Computed values

tetragonal ordered CdS0.5Te0.5 [P-4m2] (under biaxial strain of +1.5% in the (110) plane) was studied in PET-OMat-S (machine-learned potential), where its volume equals 31.3 Å³ per atom.
Within MACE-MPA-0 (machine-learned potential), Al2InGaO6 [P-6m2] is found to have a volume of 11.2 Å³ per atom.
Within GGA-PBE, cubic La2CrFeO6 [Fm-3m] (remark: not the ground state) is found to have a volume of 12.1 Å³ per atom.
Within r²SCAN, bcc Fe [Im-3m] is found to have a volume of 11.7 Å³ per atom. Measurements on it find a volume of 11.78 Å³/atom (298 K, diffraction).
Within TPSS, cubic NbMo3 [Pm-3m] is found to have a volume of 16.5 Å³ per atom.
Within GGA-PBEsol, Cs2AgGaCl6 [P4/mmm] (at 3 GPa) is found to have a volume of 24.5 Å³ per atom.
Within GGA-PBE, rhombohedral LuTaO4 [R-3m] is found to have a volume of 11.3 Å³ per atom. In experiments on LuTaO4 (P2/c), the volume is 11.92 Å³/atom (diffraction).
Within CHGNet 0.3.0 (machine-learned potential), Si3Ge3N8 [Pm] is found to have a volume of 11.7 Å³ per atom.